boron subphosphide (#166), geometry: r2SCAN by G0W0 from PBE => theoretical bandgap 3.27 eV; vs measured: band gap = 3.3 eV (300 K, indirect)
lithium hydride (#225), geometry: r2SCAN by G0W0 from PBE => theoretical bandgap 5.01 eV
rock-salt NaCl (#225), geometry: r2SCAN by HSE06 with spin-orbit coupling => theoretical bandgap 6.51 eV; vs measured: band gap = 8.97 eV
Cu2SnS3 (Cc), on the r2SCAN structure by mTASK => theoretical bandgap 0.18 eV
Na₂In₂GeS₆ (#9), structure relaxed with r2SCAN+rVV10 by DD-r2SCANH with spin-orbit coupling => theoretical bandgap 4.18 eV; vs measured: band gap = 3.17 eV (powder, 298 K, UV-vis diffuse reflectance)
2-manganese tetraphosphide by B3LYP => theoretical bandgap 1.95 eV; vs measured: MnP4 (monoclinic 8-layer (8L), C2/c): band gap = 0.28 eV (single crystal, thermal gap, twice the resistivity activation energy, resistivity vs temperature)
strontium magnesium tetrafluoride (#4) by HSE06 => theoretical bandgap 9.04 eV
antifluorite dipotassium telluride, structure relaxed with r2SCAN+rVV10 by r2SCANh => theoretical bandgap 3.12 eV
rhombohedral bismuth(III) iodide (#148), structure relaxed with r2SCAN+rVV10 by HSE06 with spin-orbit coupling => theoretical bandgap 1.80 eV; vs measured: optical gap = 2.06 eV (the lowest bright exciton, at 50 K, by optical reflectance, on a single crystal)
calcite CaCO3 (R-3c) by HSE06+D3 => theoretical bandgap 7.19 eV
K₃Cr₂P₃S₁₂ (#14) by r2SCANh => theoretical bandgap 2.98 eV
hedenbergite (CaFeSi₂O₆) by PBE+U => theoretical bandgap 3.09 eV